First-principles data

With HSE06@PBE, we obtain for Cs2NaInCl6 (space group Fm-3m) (+0.8% biaxial strain in the (001) plane) a calculated direct gap E_g,dir of 4.530 eV. Experimentally, unstrained Cs2NaInCl6 (Fm-3m) has an optical gap of 4.9 eV (powder, UV-vis absorption).
With DFT-PBE, we obtain for a nanosheet of GeSSe (remark: doubtful: the gap is so narrow that the bands may be crossed or inverted) a calculated direct gap E_g,dir of 0.698 eV.
Calculations on NaScO2 (space group I4_1/amd, #141) (P = 6 GPa) with DFT-HSE06 yield a calculated direct gap E_g,dir of 5.330 eV.
With GW (G0W0@PBE), we obtain for cubic perovskite PbSnO3 a calculated direct gap E_g,dir of 3.923 eV. As measured, PbSnO3 (Fd-3m) has a band gap of 2.8 eV (powder, UV-vis diffuse reflectance).
With vdW-DF-cx, we obtain for LiSbTe2 (space group P-3m1, #164) (uniaxial ε_[0001] = -3%, ε_⊥ = 0) a calculated direct gap E_g,dir of 0.659 eV.
With GLLB-SC, we obtain for GeSi2O6 (space group C2, #5) (-1.6% equibiaxial strain in (001)) a calculated direct gap E_g,dir of 8.258 eV.
With HSE06@PBE, we obtain for LiBiSn2O6 (space group R3) (at 6 GPa) a calculated direct gap E_g,dir of 3.973 eV.
Calculations on La5ScO9 (space group P3m1, #156) with AM05 yield a calculated direct gap E_g,dir of 3.306 eV.
With PBE+D4, we obtain for MgCdS2 (space group R-3m, #166) (-1.6% [11-20] uniaxial strain) a calculated direct gap E_g,dir of 1.605 eV.
Calculations on HfSiO4 (space group Cmmm, #65) (P = 1.5 GPa) with GW (G0W0@PBE) yield a calculated direct gap E_g,dir of 3.778 eV.
With DFT-PBEsol, we obtain for YLuAl2O6 (space group P-3m1, #164) a calculated direct gap E_g,dir of 3.763 eV.
Calculations on Li2RhScO4 (space group P-3m1, #164) with DFT-HSE06 yield a calculated direct gap E_g,dir of 3.256 eV.
Calculations on YAlTaNbO8 (space group P2, #3) (+2% [010] uniaxial strain) with DFT-r2SCAN yield a calculated direct gap E_g,dir of 3.908 eV.
Calculations on orthorhombic MgSiN2 (+2% equibiaxial strain in (010)) with PBE+D3 yield a calculated direct gap E_g,dir of 4.337 eV. In the lab, MgSiN2 (Pna21) shows a smallest direct gap of 6.35 eV (film, optical transmittance).
Calculations on ScTaO4 (space group P-4m2) with HSEsol yield a calculated direct gap E_g,dir of 4.337 eV.
Calculations on MgGeO3 (space group R32, #155) (P = 2 GPa) with BLYP yield a calculated direct gap E_g,dir of 2.998 eV. Experimentally, MgGeO3 (Pbca) at ambient pressure has an optical gap of 5.68 eV (polycrystal, 295 K, diffuse reflectance).
With HSE06@PBE, we obtain for CdSnO3 (space group C2/m, #12) a calculated direct gap E_g,dir of 2.051 eV. When CdSnO3 (Pnma) is measured, the band gap is 3.0 eV (powder).
Calculations on W2SSe3 (space group P3m1, #156) (uniaxial ε_[1-100] = -1.5%, ε_⊥ = 0) with vdW-DF-C09 yield a calculated direct gap E_g,dir of 1.452 eV.
Calculations on CsLaS2 (space group R-3m) with HSE06@PBE yield a calculated direct gap E_g,dir of 3.516 eV.
Calculations on Ba2BiTaO6 (space group Pmm2, #25) (+3% [001] uniaxial strain) with HSE06@PBE yield a calculated direct gap E_g,dir of 3.422 eV. When Ba2BiTaO6 (R-3) is measured, the band gap is 3.2 eV (film, 40 nm, optical absorption).
With DFT-HSE06, we obtain for KMgP (space group P4/nmm) a calculated direct gap E_g,dir of 2.685 eV.
With DFT-r2SCAN, we obtain for SnGeSi2O8 (space group P3) a calculated direct gap E_g,dir of 4.183 eV.
Calculations on Zr3HfO8 (space group Amm2) with DFT-HSE06 yield a calculated direct gap E_g,dir of 5.897 eV.
Calculations on TiGeO4 (space group P2_1/c, #14) (-3% [100] uniaxial strain) with HSEsol yield a calculated direct gap E_g,dir of 3.217 eV.